DFT results

When BAlAsBi [R3m, #160] is calculated with HSE06@PBE, the theoretical band gap is 0.90 eV.
We ran revPBE+D3(BJ) on cadmium chloride [R$\bar{3}$m, #166] and found that its theoretical band gap is 3.59 eV. Experiment gives it a band gap of 6.4 eV (single crystal, near-normal-incidence reflectance).
When the (100) surface plane of ZrNb$_3$ [Cmmm, #65] (11.5 Å film) is calculated with rev-vdW-DF2, the theoretical band gap is 0.00 eV. Experiment gives bulk Zr0.25Nb0.75 (alloy) a band gap of 0 eV (metallic, no gap).
When the (100) surface plane of RuAl$_2$ [I4/mmm, #139] (9.5 Å film) is calculated with HSE06, the theoretical band gap is 0.00 eV. Experimentally, bulk RuAl2 (Fddd) has a band gap of 0.3 eV (polycrystal, 95% dense, Arrhenius fit of resistivity above 500 K).
We ran HSE06 on chalcopyrite LiInTe2 [I-42d] and found that its theoretical band gap is 2.31 eV. In experiments on LiInTe2 (I-42d), the band gap is 1.46 eV (chalcopyrite).
When the (110) surface plane of zinc selenide (16.2 Å film) is calculated with HSE06, the theoretical band gap is 2.61 eV. Experiment gives bulk ZnSe (F-43m) a band gap of 2.58 eV (298 K).
When the (100) surface plane of CoCu [C2/m, #12] (12.1 Å film) is calculated with r²SCAN, the theoretical band gap is 0.00 eV.
We ran PBE on Ag$_3$AuCd$_4$Sb$_4$ [P$\bar{4}$3m, #215] and found that its theoretical band gap is 0.00 eV.